Computed values

hafnium oxide [P42/nmc] (-1.2% biaxial strain in the (100) plane) was studied in PBEsol, where its cell volume per atom equals 10.6 Å^3/atom. As measured, unstrained HfO2 (P21/c) has a volume of 11.53 Å³/atom (diffraction).